Crystal, Symmetry, System, experiment, Theory, Remark, Result
ZrFe6Ge6, #191, -, "ordered moment = 1.96 μB (for Fe, 2 K, powder neutron diffraction)", optB88-vdW, -, density of states within about 0.4 eV of the Fermi level 0.922 states/eV per atom; spin polarisation near the Fermi level -23.09 %; largest spin moment on one atom 1.837 μB
BiSb3Se4Te2, #6, +2.4% biaxial strain in the (001) plane, -, PBE+D3(BJ), -, volume 29 Å³/atom
MgSn5O6, #99, "+1.6% biaxial strain in the (001) plane, other dimensions held", -, PBE+D3(BJ), -, "hole mass (harmonic mean over directions) 1.484 m_e; energy relative to the unstrained cell 4.414 meV/atom; mean in-plane stress, positive in tension 2.729 GPa"
Nb2Ta3, I4/mmm, -, -, DFT (PBEsol), -, density of states within about 0.2 eV of the Fermi level 1.385 states/eV per atom
ferroelectric sodium nitrite, -, -, -, DFT (PBE), -, mean electron mass 3.28 m_e
niobium monophosphide, #194, -, -, DFT (PBE), -, transverse speed of sound in a polycrystal 4.109 km/s; elastic Debye temperature 539.8 K
InAl2Sb3, P3m1, -, -, optB88-vdW, -, volume 33 Å³/atom
Hf3N2O3, Cmcm, -, -, rev-vdW-DF2, -, mean electron mass 0.93 m_e
HgSbS2, #156, -, -, DFT (PBE), -, calculated band gap 0.0 eV
copper(I) chromite, #12, -, -, DFT (PBEsol), doubtful, hole mass (harmonic mean over directions) 2.588 m_e
KRuO4, I41/a, +1.5% biaxial strain in the (110) plane, -, DFT (PBE), "doubtful: the average over energy may be far from the value at the Fermi level itself, and can even change the other way", density of states within about 0.4 eV of the Fermi level 0.541 states/eV per atom; spin polarisation near the Fermi level 54.75 %
ScZn2CrO5, #194, -, -, r2SCAN meta-GGA, -, net moment 0.3 μB/atom
Nb4CN3, #156, -0.75% biaxial strain in the (0001) plane, -, r2SCAN meta-GGA, -, volume 13 Å³/atom
GeBi2Te4, #160, -1.5% biaxial strain in the (0001) plane, "unstrained GeBi2Te4 (trigonal, R-3m): band gap = 0.19 eV", r²SCAN+rVV10, -, calculated smallest direct gap 0.583 eV
lanthanum orthotantalate, #13, -0.5% uniaxial strain along [001], -, WC, -, mean electron mass 1.54 m_e
Fe2Pt3Ni3, #47, -, -, EAM (force field), -, volume 12 Å³/atom
tetragonal tungsten silicide, #139, -, -, rSCAN, doubtful: it includes the strain energy of another functional's geometry, energy relative to the P6222 structure -61.20 meV/atom
Cs2KInI6, #225, -, -, GLLB-SC, doubtful, hole mass (harmonic mean over directions) 1.344 m_e
tetragonal lanthanum orthovanadate, #141, +2% biaxial strain in the (100) plane, -, r2SCAN meta-GGA, -, "energy relative to the unstrained cell 9.758 meV/atom; mean in-plane stress, positive in tension 5.155 GPa"
ordered Hf0.5Zr0.5TiMoN3, #6, +2% biaxial strain in the (001) plane, -, DFT (PBE), -, "density of states within about 0.4 eV of the Fermi level 0.371 states/eV per atom; energy relative to the unstrained cell 10.85 meV/atom; mean in-plane stress, positive in tension 8.161 GPa"
ordered MoS0.25Se1.75, #8, -0.8% uniaxial strain along [010], -, DFT-LDA, -, hole mass (harmonic mean over directions) 0.869 m_e
Ga2AlSbAs2, P3m1, -, -, MACE-MPA-0 (machine-learned potential), -, volume 26 Å³/atom
tin monocarbide, #186, +2% biaxial strain in the (0001) plane, -, SevenNet-0 (machine-learned potential), -, "energy relative to the unstrained cell 13.13 meV/atom; mean in-plane stress, positive in tension 6.224 GPa"
ordered Ge1.5Si1.5N4, #5, +1% biaxial strain in the (010) plane, -, DFT (PBE), -, volume 11 Å³/atom